Simulation summary

With DFT-r2SCAN, we obtain for calcium tetraborate [Pmn2$_1$, no. 31] a dω_max/dP of 4.0 cm-1/GPa, a mode Grüneisen parameter γ of the highest optical phonon of 0.42, a minimum phonon Gruneisen parameter with a low-frequency cutoff of 50 cm-1 of 0.35 and a bulk modulus (K) of 144 GPa.
Calculations on Mo2FeB2 [P4/mbm] with DFT-r2SCAN yield a dω_max/dP of 3.5 cm-1/GPa, a mode Grüneisen parameter γ of the highest optical phonon of 1.37, a minimum phonon Gruneisen parameter with a low-frequency cutoff of 50 cm-1 of 1.35 and a bulk modulus (K) of 286 GPa.
With DFT-r2SCAN, we obtain for AlNiZr [P$\bar{6}$2m, no. 189] a dω_max/dP of 3.9 cm-1/GPa, a mode Grüneisen parameter γ of the highest optical phonon of 1.70, a minimum phonon Gruneisen parameter with a low-frequency cutoff of 50 cm-1 of 1.44 and a bulk modulus (K) of 148 GPa.
Calculations on VTaC$_2$ [R$\bar{3}$m, no. 166] with DFT-r2SCAN yield a dω_max/dP of 2.3 cm-1/GPa, a mode Grüneisen parameter γ of the highest optical phonon of 0.94, a minimum phonon Gruneisen parameter with a low-frequency cutoff of 50 cm-1 of -0.18 and a bulk modulus (K) of 288 GPa.
Calculations on titanium dioxide-II [Pbcn, no. 60] with DFT-r2SCAN yield a dω_max/dP of 4.1 cm-1/GPa, a mode Grüneisen parameter γ of the highest optical phonon of 1.13, a minimum phonon Gruneisen parameter with a low-frequency cutoff of 50 cm-1 of -0.11 and a bulk modulus (K) of 228 GPa. In experiments on TiO2 (Pbcn), the bulk modulus is 206 GPa (quasi-hydrostatic compression in a laser-heated diamond anvil cell).
With DFT-r2SCAN, we obtain for Ga$_6$Nb$_{10}$C [P$\bar{3}$1m, no. 162] a dω_max/dP of 3.2 cm-1/GPa, a mode Grüneisen parameter γ of the highest optical phonon of 1.09, a minimum phonon Gruneisen parameter with a low-frequency cutoff of 50 cm-1 of 0.97 and a bulk modulus (K) of 180 GPa.
With r²SCAN+rVV10, we obtain for vanadium(V) oxide [Cmcm, no. 63] a dω_max/dP of -1.1 cm-1/GPa, a mode Grüneisen parameter γ of the highest optical phonon of -0.03, a minimum phonon Gruneisen parameter with a low-frequency cutoff of 50 cm-1 of -1.6 and a bulk modulus (K) of 24 GPa. In experiments on V2O5 (Pmmn), the bulk modulus is 50 GPa.
Calculations on Rh$_2$KAs$_2$ [I4/mmm, no. 139] with DFT-r2SCAN yield a dω_max/dP of 4.2 cm-1/GPa, a mode Grüneisen parameter γ of the highest optical phonon of 0.71, a minimum phonon Gruneisen parameter with a low-frequency cutoff of 50 cm-1 of 0.4 and a bulk modulus (K) of 45 GPa.